DFT results

Ba<sub>2</sub>RuNbO<sub>6</sub> (P4/mmm, tetragonal), biaxial ε<sub>∥</sub> = +0.8%, (110) plane by DFT-PBE → density of states within about 0.2 eV of the Fermi level 0.263 states/eV per atom, energy relative to the unstrained cell 1.451 meV/atom, mean in-plane stress, positive in tension 2.359 GPa
vacancy-ordered double perovskite Cs2SnCl6 (Fm-3m) by DFT-PBEsol → volume 30.8 Å³/atom; vs experiment: volume 30.77 Å³/atom (diffraction)
GeSiO<sub>4</sub> (Ima2, orthorhombic), constrained to the SnSiO<sub>4</sub> lattice by HSE06@PBE → computed band gap 4.43 eV
Ti<sub>3</sub>Sn (Pm-3m, cubic) by DFT-PBE → density 6.023 g/cm³, mean distance to the nearest neighbour 2.946 Å, lattice constant a 4.166 Å, mean distance from the Ti site to its 12 nearest neighbours 2.946 Å; vs experiment: Ti3Sn (P63/mmc): density 6 g/cm³
Sc<sub>2</sub>BiAlO<sub>6</sub> (R3, rhombohedral) by DFT-PBEsol → hole mass (harmonic mean over directions) 1.769 m_e
NiAs-type CrTe, biaxial ε<sub>∥</sub> = -1%, (0001) plane by DFT-PBEsol → volume 20.5 Å³/atom; vs experiment: unstrained CrTe (P63/mmc): volume 21.31 Å³/atom (diffraction)
SrBaRu2O6 (P4/mmm), -1.5% biaxial strain in the (001) plane, other dimensions held by DFT-PBEsol (remark: doubtful) → energy relative to the unstrained cell 8.906 meV/atom
Ga<sub>2</sub>PAs (P3m1, trigonal), at 1.5 GPa by DFT-PBE (remark: without LO-TO splitting) → top optical phonon 353 cm-1
Ag<sub>9</sub>CuIn<sub>2</sub>Sn<sub>4</sub> (Cm, monoclinic), under uniaxial strain of +2% in the [100] direction by DFT-PBEsol → longest distance from Cu to its first shell of neighbours 3.435 Å, mean transverse strain -0.663 %
ZrSi<sub>5</sub>Ge<sub>6</sub> (Cm, monoclinic) by SevenNet-l3i5 (machine-learned potential) → lowest optical phonon at the zone centre (negative if imaginary) 59.97 cm⁻¹
Cu<sub>2</sub>GaAlO<sub>4</sub> (P-3m1, trigonal), biaxial ε<sub>∥</sub> = +1%, (0001) plane by DFT-PBE → strain normal to the (0001) plane -0.369 %
W<sub>2</sub>Mo<sub>2</sub>Se<sub>7</sub>Te (P3m1, trigonal) by PBE+D3(BJ) → energy of formation -0.56 eV/atom
L10 FePt (P4/mmm), +1.6% biaxial strain in the (001) plane, other dimensions held by WC → net moment 1.64 μB/atom; vs experiment: unstrained FePt (P4/mmm): net moment 1.7 μB/atom
BiRuFe<sub>2</sub>O<sub>6</sub> (R3, rhombohedral) by revTPSS (remark: doubtful: the run may have ended in a false, metastable or unconverged electronic or spin state) → density of states within about 0.2 eV of the Fermi level 0.483 states/eV per atom, spin polarisation near the Fermi level -26.44 %, largest spin moment on one atom 3.653 μB
AlB<sub>3</sub>N<sub>4</sub> (P-6m2, hexagonal), at 4 GPa by rev-vdW-DF2 → hole mass (harmonic mean over directions) 1.259 m_e
Mg<sub>2</sub>SSe (P3m1, trigonal) by DFT-PBEsol → computed band gap 2.74 eV
Ru7Ag3 (P-6m2) by DFT (r2SCAN) → density of states within about 0.2 eV of the Fermi level 0.668 states/eV per atom
Bi<sub>2</sub>ScSbTe<sub>6</sub>, free-standing 2D crystal by DFT-PBEsol (remark: doubtful) → electron affinity 4.15 eV
Cu3Co2Ni (P4/mmm) by EAM (force field) → lowest optical phonon at the zone centre (negative if imaginary) 97.42 cm⁻¹
W (P6<sub>3</sub>/mmc, hexagonal) by DFT-PBEsol → density of states within about 0.2 eV of the Fermi level 0.996 states/eV per atom
CrMnB<sub>4</sub> (Pmmm, orthorhombic) by DFT (r2SCAN) (remark: not the ground state) → net moment 0.29 μB/atom
Nb<sub>2</sub>WMoSe<sub>8</sub> (Pmm2, orthorhombic) by rev-vdW-DF2 (remark: doubtful) → density of states within about 0.4 eV of the Fermi level 0.489 states/eV per atom
Co2NiCu (Cm) by PET-OMat-S (machine-learned potential) → volume 11.1 Å³/atom
TaW<sub>3</sub>Se<sub>8</sub> (Pmm2, orthorhombic) by DFT-PBEsol (remark: doubtful) → density of states within about 0.4 eV of the Fermi level 0.258 states/eV per atom
Ni (Fm-3m) by PBE+rVV10L → elastic Debye temperature 493.5 K; vs experiment: Debye temperature 450 K (low-temperature value)
α-quartz SiO<sub>2</sub> (P3<sub>2</sub>21, trigonal), at 3 GPa by DFT (LDA) → static permittivity 4.9; vs experiment: SiO2 (α-quartz, P3121) at ambient pressure: static permittivity 4.4
TaVMo<sub>2</sub>O<sub>11</sub> (R3m, rhombohedral) by r²SCAN+rVV10 → mean electron mass 0.87 m_e
Li2VNbO6 (R-3) by DFT-PBEsol → elastic constant C33 291.8 GPa, elastic constant C44 106.8 GPa, Poisson's ratio (Hill average) 0.220, longitudinal speed of sound in a polycrystal 8.182 km/s, transverse speed of sound in a polycrystal 4.904 km/s, elastic Debye temperature 754.7 K
InSbSe<sub>2</sub>Te (R3m, rhombohedral) by PBE+D3(BJ) → volume 27.4 Å³/atom
Sb<sub>2</sub>Se<sub>3</sub> (Pnma, orthorhombic) by PBE+D3(BJ) → lattice constant a 11.68 Å, lattice constant b 3.987 Å, lattice constant c 11.32 Å, density 6.051 g/cm³, mean distance to the nearest neighbour 2.691 Å, shortest distance from Se to its first shell of neighbours 2.640 Å; vs experiment: a = 11.775, b = 3.975, c = 11.626 Å (orthorhombic, 300 K, Pnma setting, powder XRD, on the paper's own axes), density 5.8 g/cm³ (orthorhombic)
Ti<sub>2</sub>ZrO<sub>6</sub> (Immm, orthorhombic), constrained to the Hf<sub>2</sub>ZrO<sub>6</sub> lattice by hybrid DFT (HSE06) → computed smallest direct gap 2.767 eV
AlSb (F-43m) by DFT (r2SCAN) → bulk modulus 56 GPa; vs experiment: bulk modulus 58.2 GPa (zincblende)